Simulation summary

Ti2CrFeO6 [P1] by PBE+U => a 5.100 Å, lattice constant b 5.149 Å, c-axis length 5.522 Å
orthorhombic HfSnGe$_2$O$_8$ [Cmm2] by PBEsol => a 6.498 Å, lattice constant b 6.537 Å, c-axis length 6.124 Å, D$_{calc}$ 7.281 g cm⁻³, mean nearest-neighbour (NN) spacing 1.930 Å, shortest Ge–neighbor distance in the first coordination shell 1.899 Å
Ni2SnP [Pnma] by PBE => a 13.04 Å, lattice constant b 3.574 Å, c-axis length 5.087 Å
cubic MgCdIn$_4$O$_8$ [F$\bar{4}$3m] by PBEsol => a 9.089 Å, D$_{calc}$ 6.405 g cm⁻³, mean nearest-neighbour (NN) spacing 2.134 Å
rhombohedral InSe [R3m] by PBE+D3(BJ) => a 4.025 Å, c-axis length 24.83 Å, D$_{calc}$ 5.543 g cm⁻³, mean nearest-neighbour (NN) spacing 2.655 Å; vs lab value: a = 4, c = 24.946 Å (γ-3R, single crystal), density 5.53 g/cm³ (rhombohedral)
tetragonal AlCu [P4/mmm], +0.75% biaxial strain in the (001) plane by PBEsol => a 2.839 Å, c-axis length 3.253 Å, D$_{calc}$ 5.733 g cm⁻³, mean nearest-neighbour (NN) spacing 2.584 Å, shortest Cu–neighbor distance in the first coordination shell 2.584 Å, longest Cu bond length in the first coordination shell 2.839 Å; vs lab value: unstrained AlCu (body-centered orthorhombic): density 5.13 g/cm³
trigonal AuCuSn$_2$ [P$\bar{3}$m1] by PBEsol => a 4.229 Å, c-axis length 5.237 Å, D$_{calc}$ 10.19 g cm⁻³, mean nearest-neighbour (NN) spacing 2.669 Å, shortest Cu–neighbor distance in the first coordination shell 2.619 Å, longest Cu bond length in the first coordination shell 2.719 Å; vs lab value: a = 4.26, c = 5.269 Å (single crystal, X-ray diffraction)
orthorhombic WMo$_3$Te$_8$ [Imm2], +1% uniaxial strain along [100] by rev-vdW-DF2 => a 3.570 Å, lattice constant b 28.08 Å, c-axis length 6.109 Å, D$_{calc}$ 8.093 g cm⁻³, mean nearest-neighbour (NN) spacing 2.730 Å, shortest W–neighbor distance in the first coordination shell 2.731 Å
monoclinic WMo$_5$ [P2/m], -1.5% uniaxial strain along [100] by PBEsol => a 2.676 Å, lattice constant b 4.460 Å, c-axis length 7.710 Å, D$_{calc}$ 11.97 g cm⁻³, mean nearest-neighbour (NN) spacing 2.676 Å, shortest Mo–neighbor distance in the first coordination shell 2.676 Å
orthorhombic BaZrGe$_2$ [Pmn2$_1$] by LDA => a 3.879 Å, lattice constant b 8.665 Å, c-axis length 5.495 Å, D$_{calc}$ 6.722 g cm⁻³, mean nearest-neighbour (NN) spacing 2.763 Å, shortest Ge–neighbor distance in the first coordination shell 2.597 Å
tetragonal GeSiS$_4$ [I$\bar{4}$], +1.5% uniaxial strain along [001] by PBE => a 5.674 Å, c-axis length 9.038 Å, D$_{calc}$ 2.613 g cm⁻³, mean nearest-neighbour (NN) spacing 2.171 Å, shortest Si–neighbor distance in the first coordination shell 2.152 Å, longest Si bond length in the first coordination shell 2.152 Å
V9Co4NiSi8 [Immm] by PBE => a 3.527 Å, lattice constant b 8.401 Å, c-axis length 18.75 Å
trigonal TaWS$_3$Te [P3m1] by r2SCAN+rVV10 => a 3.341 Å, c-axis length 12.71 Å, D$_{calc}$ 7.950 g cm⁻³, mean nearest-neighbour (NN) spacing 2.495 Å
SrRuO3 [I4/mcm], -2.4% biaxial strain in the (001) plane by PBE => a 5.421 Å, c-axis length 8.202 Å, D$_{calc}$ 6.523 g cm⁻³, mean nearest-neighbour (NN) spacing 2.095 Å, shortest Sr–neighbor distance in the first coordination shell 2.544 Å, longest Sr bond length in the first coordination shell 3.102 Å; vs lab value: unstrained SrRuO3 (orthorhombic, Pnma): density 6.484 g/cm³
orthorhombic Pb$_2$ZrTiO$_6$ [Pmm2], -1% biaxial strain in the (010) plane by PBE => a 3.982 Å, lattice constant b 8.027 Å, c-axis length 4.423 Å, D$_{calc}$ 7.629 g cm⁻³, mean nearest-neighbour (NN) spacing 2.040 Å, shortest Pb–neighbor distance in the first coordination shell 2.489 Å
Hf2ZrNb2N5 [R3m] by PBEsol => a 3.151 Å, c-axis length 38.64 Å, D$_{calc}$ 10.55 g cm⁻³, mean nearest-neighbour (NN) spacing 2.215 Å, shortest Nb–neighbor distance in the first coordination shell 2.204 Å, longest Nb bond length in the first coordination shell 2.239 Å
tetragonal Ga$_3$Al$_2$N$_5$ [I$\bar{4}$m2], +1.5% uniaxial strain along [001] by PBE => a 3.162 Å, c-axis length 22.73 Å, D$_{calc}$ 4.868 g cm⁻³, mean nearest-neighbour (NN) spacing 1.940 Å, shortest N–neighbor distance in the first coordination shell 1.913 Å, longest N bond length in the first coordination shell 1.973 Å
monoclinic TaNb$_3$C$_2$N$_2$ [C2/m], +4.5% biaxial strain in the (100) plane by PBE => a 10.11 Å, lattice constant b 3.282 Å, c-axis length 5.709 Å, D$_{calc}$ 9.153 g cm⁻³, mean nearest-neighbour (NN) spacing 2.235 Å, shortest Nb–neighbor distance in the first coordination shell 2.217 Å
A15 Nb3Al [Pm-3n] by PBEsol => a 5.138 Å, D$_{calc}$ 7.484 g cm⁻³, mean nearest-neighbour (NN) spacing 2.645 Å, shortest Nb–neighbor distance in the first coordination shell 2.569 Å, longest Nb bond length in the first coordination shell 3.147 Å; vs lab value: a = 5.187 Å (Cr3Si type), density 7.2 g/cm³
WMoSeSTe2 [P3m1] by rev-vdW-DF2 => a 3.383 Å, c-axis length 13.32 Å, D$_{calc}$ 8.129 g cm⁻³, mean nearest-neighbour (NN) spacing 2.573 Å, shortest Mo–neighbor distance in the first coordination shell 2.442 Å, longest Mo bond length in the first coordination shell 2.727 Å
trigonal Ga$_2$AlP$_3$ [P3m1] by PBE => a 3.893 Å, c-axis length 9.533 Å, D$_{calc}$ 3.442 g cm⁻³, mean nearest-neighbour (NN) spacing 2.382 Å, shortest Ga–neighbor distance in the first coordination shell 2.382 Å, longest Ga bond length in the first coordination shell 2.390 Å
orthorhombic ZrTiN$_2$I$_2$ [Pmm2], -1.6% uniaxial strain along [100] by PBE+D3(BJ) => a 3.567 Å, lattice constant b 4.027 Å, c-axis length 9.159 Å, D$_{calc}$ 5.311 g cm⁻³, mean nearest-neighbour (NN) spacing 2.329 Å, shortest I–neighbor distance in the first coordination shell 2.814 Å
CoGa3 [P42/mnm], -1.5% uniaxial strain along [001] by PBEsol => a 6.193 Å, c-axis length 6.257 Å, D$_{calc}$ 7.421 g cm⁻³, mean nearest-neighbour (NN) spacing 2.339 Å, shortest Ga–neighbor distance in the first coordination shell 2.336 Å, longest Ga bond length in the first coordination shell 2.840 Å; vs lab value: unstrained CoGa3 (P42/mnm): a = 6.23, c = 6.431 Å (diffraction)
monoclinic La$_2$Co$_3$Si$_2$ [P2$_1$/c] by PBE => a 6.876 Å, lattice constant b 6.137 Å, c-axis length 12.20 Å, lattice parameter β (conventional cell) 90.60 deg